First-principles data

compound & symmetry & experimental value & functional & a-axis length [Å] & cell length c [Å] \\
\hline
beta-Na2S2 & P63/mmc & a = 4.494, c = 10.228 Å (X-ray rotation and powder photographs) & AM05 & 4.501 & 10.233 \\